Calculated properties

LiCuAg₆O₄ (C2) by MACE-MPA-0+D3(BJ) (machine-learned potential) → B0 91 GPa
BaMn₂SnO₆ (P4/mmm), 1.5 GPa by SevenNet-l3i5 (machine-learned potential) → volume 12 Å^3/atom
HfZr2TiO8 (P-42m), at 5 GPa by r2SCAN → calculated E_gap 3.8 eV
MgO (P42/mnm), on the lattice of ZnO by LDA → shear modulus (VRH average) 36.76 GPa, Young's modulus (Voigt–Reuss–Hill average) 100.5 GPa, elastic tensor component C11 137.1 GPa, elastic tensor component C12 112.1 GPa, elastic tensor component C13 110.1 GPa [observed: unstrained MgO (cubic, Fm-3m): shear modulus = 130.3 GPa, Young's modulus = 320 GPa]
HfZr₃Se₆S₂, sheet by PBEsol → E_vac − E_CBM 5.3 eV
NaI (Fm-3m) by GW (G0W0 from LDA) → calculated direct band gap 5.565 eV [observed: band gap = 5.8 eV]
InTe (R3m) by HSE06@PBE → calculated E_gap 0.7 eV [observed: InTe (I4/mcm): band gap = 0.22 eV (polycrystal, optical absorption)]
TiCoPt₃Si₁₀ (R3m) by AM05 → average DOS within approximately ±0.4 eV of the Fermi level 0.306 states/eV per atom
GeSSe (P3m1) by PBE+D3(BJ) → wavenumber of the lowest-lying optical phonon at the Brillouin zone centre (negative if imaginary) 140.2 cm-1
ordered Sc₀.₅In₀.₅N (P3m1) by LDA (remark: doubtful) → direction-averaged hole mass mh (harmonic mean) 0.629 m_e
FeNbO₂Se₂ (P2/m), NSP calculation by rev-vdW-DF2 (remark: doubtful) → average DOS within approximately ±0.4 eV of the Fermi level 0.702 states/eV per atom
BiSbTe₃, sheet, in-plane εxx = εyy = +0.5% by PET-MAD-S 1.6 (machine-learned potential) (remark: without LO-TO splitting) → highest Γ-point phonon frequency 174 cm-1
Fe4Co3Pd (Im-3m), -1.5% uniaxial strain along [111] by LDA → lattice constant a 5.631 Å, mass per unit volume 9.424 g/cm3, mean nearest-neighbour distance 2.407 Å, minimum first-shell distance around Fe 2.407 Å, maximum first-shell Fe–neighbour separation r_max 2.449 Å, ⟨ε⊥⟩ 0.394 %
ordered Hf₀.₅Ti₀.₅Te₂, sheet by r2SCAN → mean nearest-neighbour distance 2.814 Å, height difference Δz between the highest and lowest atoms 3.482 Å, lattice constant a 3.905 Å, lattice parameter b 6.777 Å, mean bond length between the Te site and its 3 nearest neighbours 2.837 Å
ordered Mg₀.₅Zn₀.₅O (P3m1), 8 GPa by PBEsol → wavenumber of the lowest-lying optical phonon at the Brillouin zone centre (negative if imaginary) 129.3 cm-1, ⟨ε∞⟩ 3.727
Ta₃VO₁₀ (Pm), 5 GPa by HSE06 → calculated E_gap 3.0 eV
GaB2As3 (P3m1) by LDA → volume 16 Å^3/atom
ordered Ta₀.₅Nb₀.₅P (Imm2), ε_[010] = +1.5%, uniaxial by PBEsol → energy relative to the unstrained structure 2.861 meV/atom, σ (uniaxial, tension positive) 3.757 GPa
ordered In₀.₅Ga₀.₅ (R-3m) by rSCAN (remark: doubtful: it includes the strain energy of another functional's geometry) → formation energy from the elements 0.1 eV atom⁻¹
ordered Si₀.₅Ge₀.₅ (Pmna), +4.5% shear, axes [100] and [010] by GW (G0W0 from PBE) → calculated E_gap 0.6 eV [observed: Si0.5Ge0.5 (alloy, amorphous): optical gap = 1.43 eV (film, hydrogenated a-Si,Ge:H, about 50 at.% Ge, magnetron sputtered, Tauc plot)]
HfTa₂ZrSi₄ (Pmm2), ε_biax = +1% in the (001) plane by PBEsol → average DOS within approximately ±0.2 eV of the Fermi level 0.449 states/eV per atom
HInO2 (Pa-3) by PBEsol → volume 9 Å^3/atom [observed: HInO2 (Pmn21): volume = 9.80 Å³/atom (diffraction)]
ordered Ge₀.₅Si₀.₅O₂ (Cmmm), ε = +2.4% along [100], all other strain components zero by HSE03 → calculated direct band gap 4.169 eV
In₂Al₅As₅Sb₂ (R3m) by PET-OMAD-S (machine-learned potential) → formation energy from the elements -0.3 eV atom⁻¹
ordered Hf₀.₂₅Zr₀.₇₅O₂ (C2/c) by rSCAN (remark: doubtful: it includes the strain energy of another functional's geometry) → total energy with respect to the Amm2-ordered phase -0.190 meV/atom
BaSrAs₄O₁₂ (P2/m) by MACE-MPA-0+D3(BJ) (machine-learned potential) → shear modulus (VRH average) 54.81 GPa, Young's modulus (Voigt–Reuss–Hill average) 141.3 GPa, Hill-averaged Poisson ratio 0.289, polycrystalline P-wave velocity 6.091 km/s, transverse sound velocity vt of the polycrystalline aggregate 3.317 km/s, θD^el 465.3 K
MoSeTe (Pm), ε_biax = +1.6% in the (001) plane by rev-vdW-DF2 → direction-averaged hole mass mh (harmonic mean) 1.307 m_e, energy relative to the unstrained structure 6.030 meV/atom, ⟨σ∥⟩ (tension positive) 2.659 GPa
Ba₂AgAuBi₂ (P-6m2) by LDA → volume 31 Å^3/atom
NaCl-type KI, ε_[110] = -1%, uniaxial by PBEsol → static εr 5 [observed: unstrained KI (NaCl structure, Fm-3m): static permittivity = 4.94]
ordered AlSe₀.₇₅S₀.₂₅ (P3m1) by r2SCAN+D3(BJ) → mass per unit volume 3.253 g/cm3, mean nearest-neighbour distance 2.407 Å, lattice constant a 3.692 Å, cell parameter along the c axis 16.30 Å, mean bond length between the Al site and its 4 nearest neighbours 2.449 Å
Mg₃SeTe₂ (Imm2), ε = +3% along [100], all other strain components zero by HSE06+D3(BJ) → calculated direct band gap 3.024 eV
ZrNbN₂ (P-1) by PBE → calculated E_gap 0.0 eV